Simulation summary

* KTaF$_{6}$ in Fm$\bar{3}$m, no. 225: DFT (r2SCAN) total (electronic + ionic) dielectric constant 3.4
* Cs$_{2}$SCl$_{6}$ in Fm$\bar{3}$m, no. 225: DFT (PBEsol) lowest Γ-point phonon frequency excluding acoustic modes (imaginary reported as negative) 50.70 cm⁻¹, relative permittivity ε$_{r}$ (electronic contribution, averaged over directions) 3.546, Tr(κ$_{L}$)/3 at 300 K 0.718 W/m·K, average lattice thermal conductivity of the isotopically pure crystal at 300 K 0.758 W/m·K, direction-averaged n(0) 1.883, n$_{e}$ − n$_{o}$ 0.000
* Zr$_{2}$WTa$_{3}$ in R$\bar{3}$m, no. 166: DFT (PBEsol) B$_{0}$ 176 GPa
* Ba2NaIn in Fm-3m: PET-OMAD-S (machine-learned potential) E$_{f}$ -0.22 eV/atom
* MgAs2 in I4122: DFT (r2SCAN) volume 24.2 Å^3/atom
* vacancy-ordered double perovskite Rb$_{2}$SnCl$_{6}$: DFT-LDA lowest Γ-point phonon frequency excluding acoustic modes (imaginary reported as negative) 27.71 cm⁻¹, relative permittivity ε$_{r}$ (electronic contribution, averaged over directions) 3.243, direction-averaged n(0) 1.801, n$_{e}$ − n$_{o}$ 0.000 [observed: refractive index = 1.665 (powder, at 589 nm, grain immersion in white light)]
* chalcopyrite CuAlS2 in I-42d: hybrid DFT (HSE06) calculated bandgap energy 3.21 eV [observed: band gap = 3.49 eV (300 K, optical)]
* SrZn$_{2}$Al$_{2}$ in P4/mmm, no. 123: optPBE-vdW mean density of states in a window of roughly ±0.2 eV centred on E$_{F}$ 0.325 states/eV per atom
* Na$_{2}$SrPbCl$_{6}$ in R3, no. 146, +3.38% [11$\bar{2}$0]/[1$\bar{1}$00] shear strain: DFT (r2SCAN) lowest Γ-point phonon frequency excluding acoustic modes (imaginary reported as negative) 62.56 cm⁻¹, relative permittivity ε$_{r}$ (electronic contribution, averaged over directions) 2.854, direction-averaged n(0) 1.689
* LiIO$_{3}$ in P6$_{3}$, no. 173, at p = 2.5 GPa: DFT (PBEsol) lowest Γ-point phonon frequency excluding acoustic modes (imaginary reported as negative) 133.9 cm⁻¹, Tr(κ$_{L}$)/3 at 300 K 3.495 W/m·K, in-plane (⊥ c) lattice thermal conductivity at 300 K 3.273 W/m·K, κ$_{L}$ along the c axis at 300 K 3.941 W/m·K, average lattice thermal conductivity of the isotopically pure crystal at 300 K 3.501 W/m·K [observed: LiIO3 (P63) at ambient pressure: thermal conductivity = 0.65 W/(m K) (along c, 300 K); LiIO3 (α, P63) at ambient pressure: thermal conductivity = 1.27 W/(m K) (single crystal, in the basal plane)]
* Ga$_{2}$GeTe in I$\bar{4}$2d, no. 122: PET-OMat-S (machine-learned potential) volume 27.8 Å^3/atom
* ThSi2-type YSi$_{2}$ in I4$_{1}$/amd, no. 141, (110)-plane biaxial strain: +3%, cell clamped out of plane: hybrid DFT (HSE06) calculated bandgap energy 0.00 eV [observed: unstrained YSi2 (phase not stated): band gap = 0 eV (metallic, no gap)]
* Ti$_{3}$Si$_{4}$C$_{7}$ in R3m, no. 160: DFT (PBEsol) lowest Γ-point phonon frequency excluding acoustic modes (imaginary reported as negative) 36.28 cm⁻¹
* BaSrO$_{4}$ in Cmmm, no. 65, (100)-plane biaxial strain: -0.5%: MACE-MPA-0 (machine-learned potential) volume 16.1 Å^3/atom
* GaAlBP3 in Imm2: HSEsol volume 17.0 Å^3/atom
* MoB3 in R-3m, +2.4% biaxial strain in the (0001) plane, other dimensions held: DFT (r2SCAN) (remark: without LO-TO splitting) highest-frequency Γ mode without LO–TO splitting 858 cm⁻¹
* K$_{2}$NaH$_{2}$F in Cm, no. 8, (001)-plane biaxial strain: +2.4%: r²SCAN+D3(BJ) relative permittivity ε$_{r}$ (electronic contribution, averaged over directions) 2.407, direction-averaged n(0) 1.552
* Ag$_{2}$CuAl in Pmmm, no. 47: TM volume 14.9 Å^3/atom
* LiNbOsGe in F$\bar{4}$3m, no. 216: HSE03 average electron effective mass 0.34 m0
* TlSiO$_{3}$ in P$\bar{3}$1m, no. 162: PBEsol+D3(BJ) calculated bandgap energy 0.00 eV
* HfTi$_{3}$CN$_{3}$ in Pm$\bar{3}$m, no. 221: DFT (PBEsol) volume 10.0 Å^3/atom
* ZnLiNaSe2 in P3m1: SCAN+rVV10 average electron effective mass 0.16 m0
* MgCdZn2Se4 in P-42m: HLE17 orientationally averaged effective hole mass (harmonic average) 0.439 m0
* InAl$_{3}$N$_{3}$P in Pm, no. 6: sX-LDA calculated direct band gap 0.179 eV
* In4TeS3 in Pm: DFT (r2SCAN) longitudinal sound velocity v$_{l}$ (polycrystalline) 2.982 km/s, v$_{t}$ (polycrystal) 1.818 km/s, θ$_{D}$ from elastic constants 198.5 K
* NaHF in C2/m: HSE06+BSE binding energy E$_{b}$ of the lowest-energy direct exciton 2.285 eV, lowest bright exciton energy 6.078 eV, refractive index at λ = 589 nm from the Bethe–Salpeter equation 1.417
* Cd$_{3}$SeTe$_{2}$ in C2/c, no. 15: DFT (r2SCAN) calculated bandgap energy 0.00 eV
* PbSn4SeTe4 in I4mm, +1% biaxial strain in the (100) plane: DFT (r2SCAN) strain energy 1.125 meV per atom, average in-plane normal stress (+ tensile, − compressive) 0.558 GPa
* c-Zr$_{3}$N$_{4}$, (110)-plane biaxial strain: +1%, cell clamped out of plane: hybrid DFT (HSE06) mean distance to the closest neighbouring atom 2.202 angstrom, shortest bond length from N to its first coordination sphere 2.202 angstrom, distance from N to its farthest first-shell neighbor 2.682 angstrom
* Hf2RuAu in Fm-3m, on the lattice of Hf2RuCu: SevenNet-l3i5 (machine-learned potential) lowest Γ-point phonon frequency excluding acoustic modes (imaginary reported as negative) 55.90 cm⁻¹
* KMg$_{4}$Sb$_{3}$ in R$\bar{3}$m, no. 166: LAK (remark: doubtful: it includes the strain energy of another functional's geometry) E$_{f}$ -0.48 eV/atom
* monoclinic Ga$_{2}$O$_{3}$, [100] axis strained uniaxially by -2.4%: PET-MAD-S 1.6 (machine-learned potential) volume 10.4 Å^3/atom [observed: unstrained Ga2O3 (C2/m): volume = 10.44 Å³/atom (273 K, diffraction)]